{"formula": "RbBi2", "sg": "P63/mmc", "xc": "DFT-PBE", "net magnetic moment μ [Bohr magnetons per atom]": 0.00}
{"formula": "LiGe", "sg": "P42/mmc", "xc": "DFT-r2SCAN", "mass per unit volume [g/cm3]": 4.22, "energy above the convex hull of competing phases [meV per atom]": 88, "cohesive energy per atom [eV atom⁻¹]": 2.94, "density of states at the Fermi energy [per eV per atom]": 0.33, "measured": "LiGe (I41/a): density = 3.75 g/cm³"}
{"formula": "CeCr2Si2N", "sg": "P4/mmm", "xc": "DFT-PBE", "shear modulus G [GPa]": 114.5, "Young's modulus [GPa]": 278}
{"formula": "eskolaite (Cr2O3)", "xc": "DFT-HSE06", "theoretical Eg^dir [eV]": 4.59, "mass per unit volume [g/cm3]": 5.25, "measured": "density = 5.21 g/cm³ (specific gravity); Cr2O3 (corundum, R-3c): smallest direct gap = 3.2 eV (film, 300 K, UV-Vis-IR absorption)"}
{"formula": "Na3VSe4", "sg": "P-421c", "xc": "DFT-PBE", "volume [Å³ per atom]": 25.5}
{"formula": "NaVO3", "sg": "C2/m", "xc": "DFT-r2SCAN", "net magnetic moment μ [Bohr magnetons per atom]": 0.00}
{"formula": "Mn2SnO6", "sg": "C2/m", "xc": "r²SCAN+U", "ΔEf [eV atom⁻¹]": -1.83}
{"formula": "Ba2CuHfO5", "sg": "P4/mmm", "xc": "the learned potential PET-MAD, at its own relaxed structure and not DFT's", "MLIP-relaxed volume [Å³ per atom]": 15.00, "formation energy from a machine learning potential at its own optimized geometries [eV atom⁻¹]": -2.781, "formation energy with respect to competing phases, with relaxations and energies from the same ML interatomic potential [meV per atom]": 87}
{"formula": "LiMn6Ga2Ge4", "sg": "P6/mmm", "xc": "DFT-PBE", "mass per unit volume [g/cm3]": 6.77, "energy above the convex hull of competing phases [meV per atom]": 31, "cohesive energy per atom [eV atom⁻¹]": 3.60, "density of states at the Fermi energy [per eV per atom]": 0.48}
{"formula": "CsFe2Cl7", "sg": "I4/mmm", "xc": "r²SCAN+U+rVV10", "maximum local magnetic moment [Bohr magnetons]": 3.85, "magnetisation μ0M [T]": 0.00, "energy advantage of parallel spin alignment over the best alternative arrangement [meV per magnetic atom]": -141}
{"formula": "U2Ru5B4", "sg": "Pbam", "xc": "DFT-r2SCAN", "volume [Å³ per atom]": 12.6}
{"formula": "CeFeSi2", "sg": "Cmcm", "xc": "DFT-PBE", "bulk modulus K [GPa]": 126}
{"formula": "OsTeSe", "sg": "Pmn21", "xc": "r²SCAN+rVV10", "ΔEf [eV atom⁻¹]": -0.19}
{"formula": "LaNi", "sg": "Cmcm", "xc": "DFT-PBE", "volume [Å³ per atom]": 23.1}
{"formula": "N3S4Br", "sg": "Cmcm", "xc": "r²SCAN+D4", "net magnetic moment μ [Bohr magnetons per atom]": 0.00}
{"formula": "RbPt4Tl", "sg": "Cmmm", "xc": "DFT (LDA)", "net magnetic moment μ [Bohr magnetons per atom]": 0.00}